Calculated properties

Within MACE-MPA-0 (machine-learned potential), rhombohedral O8 Pb1 Rb2 Se2 (space group R-3m) is found to have a single-crystal elastic constant C44 of 14.06 GPa, a Hill-averaged Poisson ratio of 0.295, a longitudinal wave velocity of the polycrystalline aggregate of 3.114 km s⁻¹, an isotropic aggregate VS of 1.679 km s⁻¹ and a θD from elastic constants of 214.6 K.

rhombohedral La2AgC (lanthanum silver carbide) (space group R-3m) (on the lattice of Y2AgC) was studied in r2SCAN meta-GGA, where its mean nearest-neighbour distance equals 2.674 angstrom and its avg. NN distance at the La site (3 neighbors) equals 2.550 angstrom.

tetragonal Mg-Sc-Cu compound Mg2ScCu3 (space group P4/mmm) was studied in r2SCAN meta-GGA, where its density of states N(E) averaged over approximately EF ± 0.2 eV equals 0.433 states/eV per atom.

triclinic ordered LiCaBr1.5Cl1.5 (space group P1) was studied in r2SCAN meta-GGA, where its formation energy equals -2.3 eV atom⁻¹.

Within HSE06+D3, tetragonal H4 Li1 N1 S4 W1 (space group I-4) is found to have a calculated E_gap of 2.8 eV.

tetragonal V-Mn compound VMn2 (space group I4/mmm) was studied in HSE06 hybrid DFT, where its incompressibility equals 263 GPa.

trigonal AuSnSb (gold tin antimonide) (space group P3m1) was studied in HSE06 hybrid DFT, where its formation energy equals 0.0 eV atom⁻¹.

Within DFT (PBEsol), Cd3Zn2Te5 (space group I-4m2) is found to have an incompressibility of 45 GPa.

tetragonal ordered Sc0.5Al0.5N (space group I41/amd) (at 12 GPa) was studied in DFT (PBEsol) (remark: doubtful), where its c-axis lattice thermal conductivity at 300 K equals 19.92 W/m-K.

Within r2SCAN+SOC, Ti2N (space group Pmmn) (on the lattice of Mo2N) is found to have a density of states N(E) averaged over approximately EF ± 0.2 eV of 0.869 states/eV per atom.

VGa (space group Cmcm) was studied in DFT-LDA, where its formation energy equals -0.2 eV atom⁻¹.

Within DFT-LDA, monoclinic As3 B1 In4 Sb2 (space group Cm) is found to have a density of states N(E) averaged over approximately EF ± 0.2 eV of 0.075 states/eV per atom.

Within PET-OMat-S (machine-learned potential), orthorhombic ordered CdS0.75Te0.25 (space group Pmn21) is found to have a shear modulus (VRH average) of 16.09 GPa, a VRH Young's modulus of 43.40 GPa, a highest Gamma-point phonon wavenumber of the calculated cell of 268.1 cm-1, a Hill-averaged Poisson ratio of 0.348, a longitudinal wave velocity of the polycrystalline aggregate of 3.750 km s⁻¹ and an isotropic aggregate VS of 1.810 km s⁻¹.

Within DFT (PBEsol), tetragonal SrCo2As2 (strontium cobalt arsenide) (space group I4/mmm) is found to have a wavenumber of the lowest-lying optical phonon at the Brillouin zone centre (negative if imaginary) of 117.7 cm-1.

tetragonal BeZn4S5 (beryllium zinc sulfide) (space group I-4m2) was studied in PET-OMAD-S+D3(BJ) (machine-learned potential), where its single-crystal elastic constant C44 equals 52.59 GPa, its Hill-averaged Poisson ratio equals 0.303, its longitudinal wave velocity of the polycrystalline aggregate equals 5.796 km s⁻¹, its isotropic aggregate VS equals 3.079 km s⁻¹ and its θD from elastic constants equals 393.6 K.

Ca3MgSc2Ag6 (space group I4mm) was studied in r2SCAN+D3(BJ)-ATM, where its formation energy equals -0.2 eV atom⁻¹.

Within r2SCAN-L, trigonal TiNb2RuN4 (titanium niobium ruthenium nitride) (space group P-3m1) (on the lattice of TiMo2RuN4) is found to have a density of states N(E) averaged over approximately EF ± 0.2 eV of 0.605 states/eV per atom.

tetragonal LiZn2ScSe4 (lithium zinc scandium selenide) (space group I-42m) (at 1.5 GPa) was studied in r2SCAN meta-GGA, where its lattice parameter along the a axis equals 5.689 angstrom, its cell parameter along the c axis equals 11.68 angstrom, its density equals 4.381 g/cc, its mean nearest-neighbour distance equals 2.468 angstrom, its distance from lithium to the closest atom in its first coordination shell equals 2.490 angstrom and its longest Li bond length in the first coordination shell equals 2.490 angstrom.

tetragonal Rb-Ba-Bi compound RbBaBi (space group P4/nmm) was studied in DFT (PBEsol), where its single-crystal elastic constant C33 equals 26.09 GPa, its single-crystal elastic constant C44 equals 4.62 GPa, its Hill-averaged Poisson ratio equals 0.312, its longitudinal wave velocity of the polycrystalline aggregate equals 2.252 km s⁻¹, its isotropic aggregate VS equals 1.176 km s⁻¹ and its θD from elastic constants equals 105.2 K.

orthorhombic ordered CsPbI2.5Br0.5 (space group Amm2) was studied in B3LYP, where its calculated E_gap equals 2.6 eV.

Within HSE06 hybrid DFT, orthorhombic Ir-Mg compound Ir3Mg (space group Cmmm) is found to have a mean atomic volume of 14 Å3/atom.

Within PET-OMAD-S+D3(BJ) (machine-learned potential), monoclinic S1 Se1 Si1 (space group P21/c) is found to have a mean atomic volume of 23 Å3/atom.

orthorhombic Ir1 P1 S1 (space group Pmn21) was studied in PET-OMat-S+D3(BJ) (machine-learned potential) (remark: without LO-TO splitting), where its highest optical phonon frequency at Γ equals 500 cm-1.

Within r2SCAN meta-GGA, rhombohedral CaIn2TiO6 (calcium indium titanium oxide) (space group R3) is found to have a formation energy of -2.6 eV atom⁻¹.

trigonal Li2BaSe2 (lithium barium selenide) (space group P-3m1) was studied in WC (remark: doubtful), where its conduction-band effective mass equals 0.66 m₀.

Within GW (G₀W₀@r2SCAN), monoclinic ordered AgGaTe0.5S1.5 (space group C2) is found to have a calculated E_gap of 1.9 eV.

orthorhombic As1 In1 S4 Zn1 (space group Imma) was studied in PET-MAD-S 1.6+D3(BJ) (machine-learned potential), where its wavenumber of the lowest-lying optical phonon at the Brillouin zone centre (negative if imaginary) equals -39.41 cm-1.

Within HSE06 hybrid DFT, B1 CdO (+0.8% biaxial strain in the (001) plane) is found to have a mean atomic volume of 13 Å3/atom. Measurements on unstrained CdO (Fm-3m) find a volume of 12.94 Å³/atom (diffraction).

orthorhombic ordered BaSe0.25Te0.75 (space group Pmmm) (at 3 GPa) was studied in r2SCAN meta-GGA (remark: without LO-TO splitting), where its highest optical phonon frequency at Γ equals 132 cm-1.

rhombohedral BaPd2Si (barium palladium silicide) (space group R-3m) (on the lattice of BaPd2Ga) was studied in r2SCAN+rVV10, where its density of states N(E) averaged over approximately EF ± 0.2 eV equals 0.565 states/eV per atom and its Fermi-surface average of vF equals 5.857 10⁵ m/s.

MgSc2Pd3 (space group P4/mmm) (at 10 GPa) was studied in HSE06 hybrid DFT (remark: doubtful), where its density of states N(E) averaged over approximately EF ± 0.2 eV equals 0.428 states/eV per atom.

Within DFT (PBEsol), zinc-blende MgSe (space group F-43m) is found to have a mean atomic volume of 26 Å3/atom.